Computed values

formula & symmetry & functional & result & measured \\
\hline
Ru2Si3 & Pbcn & B3LYP & lattice constant a 11.197 Å; lattice constant b 8.994 Å; lattice constant c 5.593 Å & a = 10.991, b = 8.905, c = 5.495 Å (diffraction, on the paper's own axes) \\
GdRh$_{2}$Si$_{2}$ & I4/mmm & HSE06+D3 & Debye temperature 489 K & - \\